DFT results

crystal & symmetry & system & theory & remark & result & measured \\
\hline
ScYN$_2$(110) slab & I4$_1$/amd, no. 141 & t$_{film}$ = 16.6 Å & hybrid DFT (HSE06) & - & surface formation energy 2.33 J/m^2 & - \\
PtHfSe$_2$Te$_2$ & - & neutral platinum-on-hafnium antisite in a sheet, simulation box of 36 atoms & DFT (LDA) & - & calculated largest spacing between adjacent energy levels near the Fermi level 0.280 eV; calculated energy of the lowest unoccupied state relative to the highest occupied state 0.280 eV & - \\
GeO$_2$ & I4/m, no. 87 & vanadium substitutional on germanium, V doping level: 8.33% & hybrid DFT (HSE06) & doubtful & calculated largest spacing between adjacent energy levels near the Fermi level 3.216 eV & undoped GeO2 (rutile, P42/mnm): band gap 4.68 eV (10 K, optical absorption) \\
HgCd$_2$O$_3$ & Cm, no. 8 & neutral cadmium vacancy, simulation box of 30 atoms & DFT-PBEsol & doubtful: the moment doesn't fit the electron count, so bands are partly filled on this k-mesh & calculated largest spacing between adjacent energy levels near the Fermi level 0.253 eV; calculated energy of the lowest unoccupied state relative to the highest occupied state 0.000 eV & - \\
In$_2$AgNi(010) slab & Imm2, no. 44 & t$_{film}$ = 8.6 Å & hybrid DFT (HSE06) & doubtful: it includes the strain energy of another functional's geometry & surface formation energy 0.89 J/m^2 & - \\
rutile TiO2 & P42/mnm & Ca substituting for Ti, 1 in 16 & hybrid DFT (HSE06) & - & calculated largest spacing between adjacent energy levels near the Fermi level 2.544 eV; calculated energy of the lowest unoccupied state relative to the highest occupied state 0.316 eV; net spin magnetization integrated over the cell 2 μB; largest atomic spin magnetic moment 0.317 μB & undoped TiO2 (rutile, P42/mnm): band gap 3.0 eV (bulk) \\
Zn$_7$MgS$_7$Se & P3m1, no. 156 & nitrogen substitutional on sulfur (site 6 of 7), 1 in every 21 substituted & DFT-PBEsol & doubtful & net spin magnetization integrated over the cell 0.228 μB; largest atomic spin magnetic moment 0.045 μB & - \\
PtRu$_4$ & P6$_3$/mmc, no. 194 & gold substitutional on platinum, Au doping level: 16.7% & vdW-DF & - & density of states within about 0.4 eV of the Fermi energy 0.967 states/eV per atom & - \\